Calculated properties

With LDA, we obtain for Nb2Se3Te in P3m1 a calculated band gap of 0.0 eV.
Calculations on VN in F-43m with r2SCAN (remark: without LO-TO splitting) yield a top zone-centre optical mode of 532 cm⁻¹.
With PET-OMAD-S (machine-learned potential), we obtain for InB5AsSb5 in Cm a volume of 19 A^3/atom.
With PBE+D3(BJ), we obtain for ordered In0.25Ga0.75S in P3m1 (+1.5% axial strain in the [1-100] direction) a volume of 23 A^3/atom.
With PBEsol+D3(BJ), we obtain for MgSn5O6 (magnesium tin oxide) in Cm a calculated smallest valence-to-conduction band gap at the same k-point of 1.235 eV.
Calculations on PbGe2SnTe5 in P3m1 (under biaxial strain of +2% in the (0001) plane) with SCAN (remark: doubtful) yield a DOS near EF (about ±0.2 eV) of 0.431 states/eV per atom.
Calculations on SnGeSi2O8 in P3 with r2SCAN yield an electron band mass of 0.64 m₀.
Calculations on ZrTiNbN3 (zirconium titanium niobium nitride) in P3m1 with r2SCAN yield a DOS near EF (about ±0.2 eV) of 0.384 states/eV per atom.
Calculations on ordered Sn0.1Si0.4Ge0.5 in I-4 with GLLB-SC (remark: doubtful) yield an electron band mass of 0.27 m₀.
With PBEsol, we obtain for ordered Cd0.75Hg0.25Se in P-43m an arithmetic mean of the Voigt and Reuss shear moduli of 15.20 GPa, a polycrystalline Young's modulus (Hill) of 41.59 GPa, an elastic constant C11 of 64.06 GPa, an elastic constant C12 of 46.88 GPa, an elastic constant C44 of 22.27 GPa and a Voigt-Reuss-Hill Poisson ratio ν_VRH of 0.368.
Calculations on ordered Cd0.5Zn0.5Te in R3m with MACE-MPA-0 (machine-learned potential) yield a volume of 33 A^3/atom.
With PET-OMat-S (machine-learned potential), we obtain for cubic SrTiO3 in Pm-3m a volume of 12 A^3/atom. As measured, it has a volume of 11.85 Å³/atom (diffraction).
Calculations on Zr4CN3 in Pm-3m (under biaxial strain of -1.5% in the (001) plane) with PET-MAD-S 1.6 (machine-learned potential) yield an energy relative to the unstrained structure of 9.685 meV atom⁻¹ and an average of the two in-plane principal stresses (tension taken as positive) of -8.753 GPa.
Calculations on DyTlVO4 (dysprosium thallium vanadium oxide) in P4/nmm with PBE+U yield a volume of 15 A^3/atom.
With mBJ, we obtain for TiO2 (titanium oxide) in P3_221 a calculated band gap of 4.3 eV. In the lab, TiO2 (phase not stated) shows a band gap of 3.1 eV (approximate).
Calculations on Ag2YInS4 (silver yttrium indium sulfide) in I-4 with SevenNet-l3i5 (machine-learned potential) yield a heat of formation of -0.8 eV atom⁻¹.
With LDA, we obtain for MnPtAs (manganese platinum arsenide) in F-43m (FM ordering) a net magnetic moment μ of 1.3 μB/atom.
With revPBE, we obtain for the W-Fe compound WFe in Cmmm (-1% axial strain in the [001] direction) a net magnetic moment μ of 0.0 μB/atom.
With r2SCAN, we obtain for ordered Si0.5Ge0.5 in P-3m1 a B0 of 85 GPa.
With PBE+D3(BJ), we obtain for ordered RuCl1.5Br1.5 in Pm (under biaxial strain of +0.5% in the (001) plane) a lattice parameter a of 6.328 Å, a cell parameter along the b axis of 5.760 Å, a c-axis lattice parameter of 10.82 Å, a calculated density of 4.615 g cm⁻³, a mean nearest-neighbor separation of 2.413 Å and a minimum first-shell distance around Ru of 2.360 Å.
Calculations on MgZn2O3 in Cmc21 (Cmc21 order with 33% unlike pairs) with PBE yield a heat of formation of -1.8 eV atom⁻¹.
With PET-MAD-S 1.6 (machine-learned potential), we obtain for Cs3RbLi2In2I12 in R3m a heat of formation of -1.4 eV atom⁻¹.
With PET-OMat-S+D3(BJ) (machine-learned potential), we obtain for W3MoSe4Te4 in Pmm2 (-2% axial strain in the [001] direction) a volume of 22 A^3/atom.
With HSE06, we obtain for wurtzite InN in P63mc a calculated band gap of 0.6 eV. In the lab, it shows a band gap of 0.7 eV (approximate).
Calculations on ordered Sn0.5Si0.5C in R3m with optB88-vdW yield a lowest ω_opt(Γ) (< 0 if imaginary) of 170.8 cm⁻¹.
Calculations on Sb2Al3P4As in R3m with revTPSS (remark: doubtful: it includes the strain energy of another functional's geometry) yield a heat of formation of -0.1 eV atom⁻¹.
Calculations on Ge2PbSiN4 in I-4 with r2SCAN yield a volume of 14 A^3/atom.
With GLLB-SC, we obtain for WMoS2Se2 in P3m1 (under biaxial strain of -3.6% in the (0001) plane) an electron band mass of 0.64 m₀.
Calculations on Zr3VN4 (zirconium vanadium nitride) in Pm-3m (under biaxial strain of +0.5% in the (001) plane) with PBE yield a DOS near EF (about ±0.4 eV) of 0.286 states/eV per atom, a largest local magnetic moment (spin contribution) of 1.685 μB, an energy relative to the unstrained structure of 0.988 meV atom⁻¹ and an average of the two in-plane principal stresses (tension taken as positive) of 2.847 GPa.
Calculations on 14H-SiC ((0001) in-plane biaxial strain of -3.6%, no out-of-plane cell relaxation) with PBEsol yield a calculated band gap of 1.5 eV. As measured, unstrained SiC (6H) has a band gap of 3.02 eV (below 5 K).
With PBEsol, we obtain for ordered Hf0.5Zr0.5N in P4/nmm a lattice parameter a of 3.200 Å, a c-axis lattice parameter of 9.037 Å, a calculated density of 10.69 g cm⁻³, a mean nearest-neighbor separation of 2.234 Å, a minimum first-shell distance around Zr of 2.263 Å and a maximum first-shell bond length around zirconium of 2.301 Å.
Calculations on the Cu-Co-Al compound CuCoAl in Pmmm with PBEsol yield a B0 of 137 GPa.